Computed values

1. epsilon-Hf$_3$N$_2$, -2% biaxial strain in the (0001) plane: DFT (r2SCAN) N(E) within ~0.2 eV of E$_F$ 0.270 states/eV per atom, strain-induced change in total energy 17.64 meV per atom, average in-plane stress (σ$_{xx}$ + σ$_{yy}$)/2 (tensile > 0) -10.35 GPa
2. hexagonal diamond Si (#194): GW (G₀W₀@LDA) theoretical band gap 1.01 eV; vs lab value: band gap = 1.2 eV (4-layer polytype, optical transmission)
3. TiSiC$_2$ (#156), on the lattice of NbSiC2: DFT (PBE) average nearest-neighbor distance 1.967 angstrom, Ti-site bond length averaged over the 4 nearest neighbours 2.065 angstrom
4. Hf2ZrTi2S10, sheet, +1% uniaxial strain in its plane, at right angles to a shortest lattice vector: revPBE (remark: doubtful) average electron effective mass 0.53 m_0
5. CsKAgSbCl$_6$ (#129): PET-MAD-S 1.6 (machine-learned potential) E$_{form}$ -1.48 eV per atom
6. K$_2$PdBr$_3$Cl (#38): optB88-vdW E$_{form}$ -1.51 eV per atom
7. HfTi$_4$C$_2$N$_3$ (#160): DFT (r2SCAN) N(E) within ~0.2 eV of E$_F$ 0.276 states/eV per atom
8. tantalum vanadium oxide TaVO$_5$ (#31): SCAN atomic volume 12.9 Å3/atom; vs lab value: TaVO5 (Pnma): volume = 16.19 Å³/atom (diffraction)
9. tantalum niobium phosphide TaNb$_2$P$_3$ (#8): DFT (r2SCAN) atomic volume 15.9 Å3/atom
10. indium aluminum arsenide InAlAs$_2$ (#164), on the lattice of GaAlAs2: DFT (PBEsol) N(E) within ~0.2 eV of E$_F$ 0.298 states/eV per atom, Fermi-surface average of v$_F$ 6.839 10⁵ m/s
11. TiSiO4 (Cmmm), +1% biaxial strain in the (010) plane: DFT (LDA) theoretical band gap 0.91 eV
12. GeSiO$_4$ (#3): DFT (PBEsol) ρ 3.455 g/cm^3, average nearest-neighbor distance 1.661 angstrom, unit cell dimension a 5.548 angstrom, unit-cell parameter b 4.966 angstrom, unit cell dimension c 8.619 angstrom, conventional unit cell angle β 90.07 °
13. ruthenium oxide RuO$_2$ (#141): DFT (PBE) N(E) within ~0.2 eV of E$_F$ 0.670 states/eV per atom
14. magnetite (Fe3O4) (Fd-3m), +2.4% biaxial strain in the (001) plane: SevenNet-0 (machine-learned potential) (remark: not the ground state) strain-induced change in total energy 4.908 meV per atom, average in-plane stress (σ$_{xx}$ + σ$_{yy}$)/2 (tensile > 0) 2.958 GPa
15. CoCr2O4 (F-43m), -1.5% biaxial strain in the (111) plane: DFT (r2SCAN) unit cell dimension a 8.291 angstrom, ρ 5.292 g/cm^3, average nearest-neighbor distance 1.959 angstrom, minimum first-shell distance around Co 1.947 angstrom, longest Co–neighbour distance in the first coordination sphere 1.962 angstrom, strain perpendicular to the (111) plane 1.266 %; vs lab value: unstrained CoCr2O4 (spinel, Fd-3m): density = 5.26 g/cm³ (X-ray density)
16. α-quartz SiO2 (P3221): MACE-MPA-0 (machine-learned potential) relative total energy (Ima2 phase taken as zero) 2.89 meV per atom